DFT results

With DFT-PBE, we obtain for a Ta(111) slab (Im$\bar{3}$m, cubic) (6.7 Å slab) an E$_{surf}$ of 2.8 J m⁻². Measurements on Ta (Im-3m) find a mean surface energy of 2.5 J/m² (at the melting point).
Calculations on a NbSi$_2$C$_3$(11$\bar{2}$0) slab (P3m1, trigonal) (7.9 Å slab) with DFT (r2SCAN) (remark: doubtful: it includes the strain energy of another functional's geometry) yield an E$_{surf}$ of 2.1 J m⁻².
Calculations on NiPS3 (C2/m) with PBE+D3(BJ) (remark: not the ground state) yield a N(E) within ~0.2 eV of E$_F$ of 0.293 states/eV per atom, a spin polarisation near the Fermi level of -1.22 % and a largest local spin magnetic moment μ$_{spin}$ of 1.187 μ_B. When it is measured, the ordered moment is 1.05 μB (monoclinic layered honeycomb, for Ni, quoted from earlier experiment).
Calculations on a HfTa$_2$C$_3$(010) slab (Immm, orthorhombic) (6.7 Å slab) with optB88-vdW (remark: doubtful: it includes the strain energy of another functional's geometry) yield an E$_{surf}$ of 1.9 J m⁻².
Calculations on the (001) facet of galena (PbS) (Fm$\bar{3}$m, cubic) (8.9 Å slab) with DFT-PBEsol yield an E$_{surf}$ of 0.3 J m⁻².
With DFT-PBEsol, we obtain for a RuNiGe$_2$(100) slab (P2$_1$, monoclinic) (4.8 Å slab) an electron work function of 4.6 eV.
With DFT (r2SCAN), we obtain for a neutral lattice vacancy ($\mathrm{V_{Pt}}$) in Pt (Fm$\bar{3}$m, cubic) (cell size N$_{atoms}$ = 27) a N(E) within ~0.4 eV of E$_F$ of 1.400 states/eV per atom.
Calculations on a PdSe$_2$(001) slab (Pa$\bar{3}$, cubic) (12.4 Å slab) with DFT-PBEsol yield an electron work function of 5.0 eV. As measured, PdSe2 (puckered pentagonal layered, Pbca) has a work function of 4.88 eV (film, 20 layers, Kelvin probe force microscopy).
Calculations on Zn substituting for In in a sheet of InGa3Se4 (1 in 4) with DFT (r2SCAN) yield a ΔE$_{sub}$ of 0.8 eV.
With DFT-PBE, we obtain for the (100) surface of ScTaO4 (Cmmm) (6.7 Å film) a computed E$_g$^dir of 2.117 eV.
Calculations on NbTi$_3$Si$_2$Ge$_2$ (Pmmm, orthorhombic) with WC yield a N(E) within ~0.4 eV of E$_F$ of 0.616 states/eV per atom.
Calculations on Mg$_2$Sc$_2$AlGaO$_8$ (Pm, monoclinic) with r²SCAN0 yield a computed energy gap of 6.8 eV.
Calculations on a selenium-on-sulfur substitution ($\mathrm{Se_{S}}$) in Zr$_2$CS MAX phase (P6$_3$/mmc, hexagonal) (1 out of 8) with DFT (LDA) yield a N(E) within ~0.4 eV of E$_F$ of 0.240 states/eV per atom.
With SevenNet-l3i5 (machine-learned potential), we obtain for ordered NiGe$_{0.5}$Si$_{0.5}$ (Pmc2$_1$, orthorhombic) a mean atomic volume of 13 Å³/atom.
Calculations on an AlNbO$_4$(010) slab (Pnc2, orthorhombic) (11.5 Å slab) with HSEsol yield an electron affinity of 3.9 eV.
Calculations on a neutral selenium vacancy ($\mathrm{V_{Se}}$) in 1T-SnSSe (27-atom simulation cell, +0.8% equibiaxial strain parallel to (0001)) with PBE+D3(BJ) yield an average outward relaxation of the first-neighbor shell around the defect of 0.213 angstrom and a max. displacement of host atoms of 0.218 angstrom.
With PBE+D3(BJ), we obtain for a 2D sheet of Ti$_2$Sn$_2$S$_7$Se (Cm, monoclinic) (thickness 1 layer) a N(E) within ~0.2 eV of E$_F$ of 0.158 states/eV per atom.
Calculations on the (11-20) surface of PtTe2 (P-3m1) (6.1 Å film) with MACE-MPA-0 (machine-learned potential) yield an E$_{surf}$ of 0.6 J m⁻².
With DFT-PBEsol, we obtain for a neutral Cu-on-Se antisite in chalcopyrite CuInSe2 (I-42d) (32-atom cell) an average outward relaxation of the first-neighbor shell around the defect of -0.035 angstrom and a max. displacement of host atoms of 0.393 angstrom.
With rSCAN, we obtain for GaSb-I a computed width of the largest electronic gap close to E$_F$ of 0.365 eV and a computed energy gap between occupied and unoccupied states of 0.365 eV. In experiments on GaSb (F-43m), the band gap is 0.7 eV (ZnS type, 298 K).
With DFT-PBEsol, we obtain for a neutral selenium-on-tellurium antisite ($\mathrm{Se_{Te}}$) in a sheet of WSeTe (cell size N$_{atoms}$ = 36) (remark: doubtful) an electron affinity of 3.5 eV.
With DFT (r2SCAN), we obtain for a Ga$_5$AlN$_6$(10$\bar{1}$0) slab (P31m, trigonal) (14.3 Å slab) an electron affinity of 3.6 eV.
Calculations on a neutral carbon vacancy ($\mathrm{V_{C}}$) (next to 3 Hf and 1 Si) in HfSiC$_2$ (R3m, rhombohedral) (supercell size: 28 atoms, reference: pure elements) with DFT-PBE yield a ΔE$_f$ of 1.1 eV.
With PBE+D3(BJ), we obtain for a monoclinic InGaO$_3$(100) slab (C2/m, monoclinic) (19.1 Å slab) an ionization energy of 6.7 eV.